DFT results

* KTaO3 (R-3): DFT (PBEsol) average volume per atom 15.1 A^3/atom [experiment: KTaO3 (Pm-3m): volume 12.69 Å³/atom (298 K, diffraction)]
* La8As3PS4 (R-3m), neutral As-on-S antisite (As(S)) (site 2 of 2), pure-element reservoirs, 32-atom supercell: DFT (r2SCAN) energy of formation 1.23 eV
* SrPtZn (P-62m), (10-10) surface, 6.3 Å film: DFT (r2SCAN) average nearest-neighbor distance 2.772 Å, slab thickness d between the centres of the outermost atoms 5.264 Å, minimum interatomic distance 2.641 Å
* indium gallium aluminum antimonide (InGa4AlSb6) (Pm), Al-site Sn (Sn(Al)), 1 of 4 replaced: hybrid DFT (HSE06) calculated widest band gap in the vicinity of the Fermi level 0.543 eV, calculated energy gap between occupied and unoccupied states 0.000 eV
* cesium thallium zinc antimonide (CsTlZn2Sb2) (P-3m1), (11-20) facet, 6.8 Å thick: DFT (PBEsol) specific surface energy 0.39 J m-2
* Nb6Mo5Cu intermetallic (Immm): PET-OMat-S (machine-learned potential) lowest optical-branch frequency at the BZ center (negative for an imaginary mode) 116.6 cm-1
* Fe2Co3 intermetallic, (0001) thin film, t_film ≈ 8 Å, surface ∥ parent {111}_cubic, outermost Co → Ni: DFT (r2SCAN) net magnetization 2.08 μB/atom
* Mg3Hf2 intermetallic (R-3m), (11-20) facet, 6.3 Å thick: DFT (r2SCAN) near-Fermi-level density of states (DOS, window half-width ≈ 0.2 eV) 0.686 states/eV per atom